DFT results

| Compound | Symmetry | Case | Method | Remark | Result | experiment |
|---|---|---|---|---|---|---|
| Nb₂Ru₅Ir | Amm2 | - | BEEF-vdW | - | DOS near EF (about ±0.2 eV) 1.345 states/eV per atom | - |
| Mn₂Co₃Al | Cmmm | +2.25% equibiaxial strain in (100) | WC | - | net spin moment 1.34 Bohr magnetons per atom | - |
| MgP₂ | Pna2₁ | - | mBJ | - | computed min. direct gap 2.333 eV | - |
| BeAl₂SiAs₄ | I4̄2m | - | rMGGAC | - | hole effective mass (harmonic mean over directions) 0.304 mₑ | - |
| CaIr₂As₂ | I4/mmm | - | HSE06 | - | DOS near EF (about ±0.2 eV) 0.313 states/eV per atom | - |
| ordered Sc₀.₅Ga₀.₅N | Amm2 | - | optB88-vdW | doubtful: it includes the strain energy of another functional's geometry | enthalpy of formation -1.16 eV per atom | - |
| TiMoCu₂Ge₄ | P4mm | - | PBEsol | without LO-TO splitting | highest phonon wavenumber at q = 0 (without LO–TO splitting) 282 1/cm | - |
| Mo₂WSe₆ | Cm | - | M06-SX | - | computed electronic band gap 1.70 eV | - |
| InGa2Al2Sb5 | I-4m2 | - | PBEsol | - | elastic stiffness coefficient c33 75.42 GPa; elastic stiffness coefficient c44 34.87 GPa; Poisson's ratio (Hill) 0.268; Vickers hardness (empirical model) 4.184 GPa; polycrystalline longitudinal elastic wave velocity vl 4.147 km/s; polycrystalline transverse sound velocity 2.335 km/s | - |
| ZnMoN2 | P63/mmc | - | LDA | - | elastic stiffness coefficient c33 510.8 GPa; elastic stiffness coefficient c44 63.98 GPa; Poisson's ratio (Hill) 0.323; polycrystalline longitudinal elastic wave velocity vl 7.416 km/s; polycrystalline transverse sound velocity 3.791 km/s; Debye temperature derived from elastic moduli 596.5 K | - |
| hexagonal Sc₃In | - | - | PBEsol | doubtful | 300 K lattice-scattering resistivity in the basal plane 109.6 μΩ cm; c-axis electron-phonon resistivity at room temperature 119.5 μΩ cm; electron-phonon interaction constant lambda 0.732; electron mean free path at room temperature 1.411 nm | - |
| Mn₃ZnC | Pm3̄m | +1.2% equibiaxial strain in (110) | PBEsol | - | V/N 11.0 Å³/atom | - |
| Ti₃ZnCo₂ | P4/mmm | - | PBEsol | without LO-TO splitting | highest phonon wavenumber at q = 0 (without LO–TO splitting) 315 1/cm | - |
| 4H-Ag | P6₃/mmc | ε_biax = +2% in the (0001) plane, all other strains zero | r2SCAN | - | lowest Γ-point phonon frequency excluding acoustic modes (imaginary reported as negative) 48.49 1/cm | - |
| In₃BN₃P | P3m1 | - | HSE06 | - | computed electronic band gap 0.00 eV | - |
| TaMoIr₁₀ | C2/m | - | r2SCAN | without LO-TO splitting | highest phonon wavenumber at q = 0 (without LO–TO splitting) 220 1/cm | - |
| Mg₂Bi₂S₄BrCl | Cm | - | PBEsol | - | B0 43 GPa | - |
| SmRh₃B | Pm3̄m | - | PBEsol+U | doubtful: the cells may be in different spin or electronic states, so their differences needn't come from the stated change | DOS near EF (about ±0.4 eV) 1.406 states/eV per atom; spin polarisation in the vicinity of the Fermi level 58.95 %; largest local spin magnetic moment μ_spin 5.321 μB | - |
| FeCo₂PtN | P4/mmm | - | r2SCAN+rVV10 | - | V/N 10.9 Å³/atom | - |
| Mg₂CdO₃ | Immm | - | HSE06 | - | computed min. direct gap 2.060 eV | - |
| PtTe₂ | Pa3̄ | - | HSE12 | - | computed electronic band gap 0.00 eV | PtTe2 (layered 1T, P-3m1): band gap 0.5 eV (monolayer, scanning tunneling spectroscopy) |
| Ba₂IrNiO₆ | Fm3̄m | - | PET-OMat-S (machine-learned potential) | - | lowest Γ-point phonon frequency excluding acoustic modes (imaginary reported as negative) 103.5 1/cm | - |
| Fr₃At₂IBr₃Cl₃ | Cm | - | TASK | - | computed min. direct gap 2.727 eV | - |
| B₄N₃P | Pm | - | PET-MAD-S 1.6+D3(BJ) (machine-learned potential) | - | enthalpy of formation -0.67 eV per atom | - |
| Zr₂Cu₃In₂ | R3̄m | - | PBEsol | - | B0 105 GPa | - |
| Na₃BiSe₄ | Cmmm | - | r2SCAN | doubtful: it relaxed to a cell whose proportions differ from the given one's by over 8% | DOS near EF (about ±0.2 eV) 0.649 states/eV per atom | - |
| In2CuGa3O6 | C2/m | +3% biaxial strain in the (001) plane | HSE06 | doubtful: this method may have relaxed the cell to another structure than the given one | V/N 12.7 Å³/atom | - |
| NaLiGeF₆ | P312 | - | r2SCAN+D3(BJ)-ATM | - | V/N 11.6 Å³/atom | - |
| MgTaNi2 | P4/mmm | - | r2SCAN | - | Debye temperature derived from elastic moduli 336.2 K | - |
| YGaCO | R3̄m | - | HSE06 | - | computed min. direct gap 2.629 eV | - |
| CdTe | P42/mnm | - | r2SCAN | - | average lattice thermal conductivity at room temperature 1.880 W m-1 K-1; c-axis phonon thermal conductivity κph at room temperature 2.256 W m-1 K-1; directionally averaged lattice thermal conductivity at room temperature without isotope scattering 1.893 W m-1 K-1 | CdTe (F-43m): thermal conductivity 7.5 W/(m K) (300 K), thermal conductivity 6.3 W/(m K) |
| InGaAlP₃ | Cmc2₁ | - | HSE06 | - | computed min. direct gap 2.098 eV | - |